Simulation summary

In the lab, unstrained MoP (P-6m2) shows a volume of 14.35 Å³/atom (diffraction). With LDA, we obtain for MoP (P6̄m2) (-0.75% uniaxial strain along [1-100]) a V/N of 13.9 Å³/atom.
As measured, TiO2 (I41/amd) at ambient pressure has a volume of 11.36 Å³/atom (diffraction). Calculations on anatase (TiO₂) (at 5 GPa) with Buckingham (force field) yield a V/N of 11.0 Å³/atom.
Calculations on BAlP₂ (P4̄m2) with r²SCAN yield a V/N of 15.9 Å³/atom.
Experimentally, Pt (Fm-3m) has a volume of 15.09 Å³/atom (diffraction). With GGA-PBEsol, we obtain for Pt a V/N of 15.0 Å³/atom.
With PET-OMAD-S (machine-learned potential), we obtain for Ca₂SeO (P4/mmm) a V/N of 20.1 Å³/atom.
As measured, Al2CaGe2 (P-3m1) has a volume of 21.68 Å³/atom (293 K, diffraction). With revPBE+D3(BJ), we obtain for Al₂CaGe₂ (P3̄m1) a V/N of 20.6 Å³/atom.
In the lab, ZnO (P63mc) at ambient pressure shows a volume of 11.80 Å³/atom (diffraction). Calculations on B3 ZnO (at 6 GPa) with PET-OMAD-S (machine-learned potential) yield a V/N of 11.3 Å³/atom.
Calculations on NiMo₃ (Pm3̄m) with PET-OMAD-S (machine-learned potential) yield a V/N of 14.0 Å³/atom.
As measured, TiCs2Cl6 (Fm-3m) has a volume of 29.64 Å³/atom (diffraction). With GGA-PBE, we obtain for TiCs₂Cl₆ (Fm3̄m) a V/N of 33.4 Å³/atom.
With GGA-PBEsol, we obtain for Sn₅Ba (P6/mmm) a V/N of 30.9 Å³/atom.
As measured, unstrained Pd (Fm-3m) has a volume of 14.75 Å³/atom (diffraction). Calculations on Pd (Fm-3m) (+1.2% uniaxial strain along [001]) with GGA-PBEsol yield a V/N of 14.6 Å³/atom.
Calculations on HgLiP (F4̄3m) with PET-OMAD-S (machine-learned potential) yield a V/N of 18.5 Å³/atom.
When unstrained GaLi (Fd-3m) is measured, the volume is 14.67 Å³/atom (diffraction). Calculations on NaTl-type GaLi (-3% biaxial strain in the (001) plane) with GGA-PBEsol (remark: doubtful) yield a V/N of 14.1 Å³/atom.
With GGA-PBEsol, we obtain for YTaS4 (P2/c) a V/N of 21.1 Å³/atom.
Calculations on AlIn₂Sb₃ (I4̄m2) with GGA-PBEsol yield a V/N of 32.7 Å³/atom.
As measured, W (Im-3m) has a volume of 15.85 Å³/atom (diffraction). Calculations on W with PW91 yield a V/N of 16.1 Å³/atom.